Formula	Space group	System	Method	Remark	Result	measured
Al$_{8}$GaInAs$_{4}$P$_{6}$	Pm	-0.75% biaxial strain in the (001) plane	r2SCAN50	-	theoretical band-gap energy 4.16 eV	-
Ag$_{2}$MgF$_{12}$	P$\bar{4}$m2	-	SevenNet-l3i5+D3(BJ) (machine-learned potential)	doubtful: it relaxed to a cell whose proportions differ from the given one's by over 8%	min. optical phonon freq. at Γ (imag. as negative) -142.4 cm-1	-
HfOSe	P4/nmm	-2.25% biaxial strain in the (110) plane	DD-r2SCANH	-	theoretical band-gap energy 1.55 eV	-
ordered Cs$_{0.75}$Na$_{0.25}$O$_{2}$	C2/m	-	DFT-PBEsol	-	mass per unit volume 3.848 g cm⁻³; mean nearest-neighbour distance 1.814 Å; lattice constant a 14.08 Å; b 4.443 Å; unit cell dimension c 7.677 Å; lattice angle β of the conventional cell 98.92 deg	-
YPO$_{4}$	P6$_{2}$22	-	DD-RSH-CAM	-	theoretical minimum vertical band gap 9.259 eV	YPO4 (I41/amd): optical gap 8.55 eV (powder, 7 K, exciton peak in VUV luminescence excitation spectrum)
CaCu$_{2}$SiTe$_{4}$	I$\bar{4}$2m	-	DFT-PBEsol	doubtful: the cell is unstable against strain in DFT	c$_{11}$ 66.30 GPa; c$_{12}$ 53.28 GPa; c$_{13}$ 42.17 GPa; c$_{33}$ 43.80 GPa; c$_{44}$ -26.22 GPa	-
SrNa$_{2}$Se$_{2}$	P$\bar{3}$m1	-1% biaxial strain in the (11-20) plane	r2SCAN0	-	theoretical minimum vertical band gap 4.373 eV	-
K3Na2AuO2Te	P-4m2	-	DFT-PBEsol	without LO-TO splitting	highest-frequency Γ mode without LO–TO splitting 601 cm-1	-